DFT results

Crystal & Space group & Case & Theory & Remark & Result & observed \\
\hline
Pt$_{2}$CuAl & No. 123 & ε = +3% along [110], all other strain components zero & DFT-LDA & - & average nearest-neighbor distance 2.643 angstrom; min. Pt–1NN distance 2.643 angstrom; longest Pt–X distance (X = first-shell neighbor) 2.859 angstrom & - \\
Fe$_{9}$PtPd$_{2}$ & No. 123 & - & vdW-DF-C09 & - & electronic density of states near the Fermi level (within about 0.4 eV) 1.136 states/eV per atom; near-E$_{F}$ spin polarization -48.95 %; highest spin moment of any atom 2.698 Bohr magnetons & - \\
HgZnSe$_{2}$ & No. 156 & - & DFT (PBEsol) & - & unit-cell edge length a 4.145 angstrom; c 6.877 angstrom; crystal density 6.880 g/cm^3; average nearest-neighbor distance 2.503 angstrom; min. Se–1NN distance 2.442 angstrom; longest Se–X distance (X = first-shell neighbor) 2.628 angstrom & - \\
Co$_{2}$Pt$_{3}$Si$_{10}$ & No. 139 & - & DFT (PBEsol) & - & formation energy per atom -0.54 eV per atom & - \\
SiGe & No. 51 & +3% isotropic strain within the (010) plane & GFN1-xTB (tight binding) & without LO-TO splitting & highest optical phonon frequency at Γ 376 cm⁻¹ & Si0.5Ge0.5 (diamond-type random alloy, Fd-3m): highest zone-centre phonon 490 cm⁻¹ (film, 300 K, Raman scattering) \\
GaBP$_{2}$ & No. 115 & - & RPBE+D3 & - & average electron effective mass 0.26 m_e & - \\
L12-ordered Cu$_{3}$Ag & - & (001) biaxial strain, ε$_{∥}$ = +2%, ε$_{⊥}$ = 0 & rVV10 & doubtful & Fermi-surface average of v$_{F}$ 8.524 10⁵ m/s & - \\
Nb$_{2}$O$_{5}$ (diniobium pentoxide) & No. 65 & uniaxial strain ε = +1.6% along [100] & DFT (PBEsol) & - & longest O–X distance (X = first-shell neighbor) 2.194 angstrom; mean transverse normal strain -0.471 % & - \\
Hf$_{2}$Ta$_{3}$Nb$_{2}$C$_{7}$ & No. 107 & - & MACE-MPA-0 (machine-learned potential) & - & cell volume per atom 11.6 A^3/atom & - \\
B2AlN3 & R3 & - & HSE03 & - & computed smallest direct gap 6.301 eV & - \\
Cs$_{2}$FCl & No. 166 & - & r2SCAN meta-GGA & doubtful & hole effective mass m$_{h}$* harmonically averaged over directions 2.917 m_e & - \\
Fe$_{7}$Co & No. 10 & uniaxial strain ε = -3% along [010] & MACE-MPA-0 (machine-learned potential) & - & cell volume per atom 11.7 A^3/atom & - \\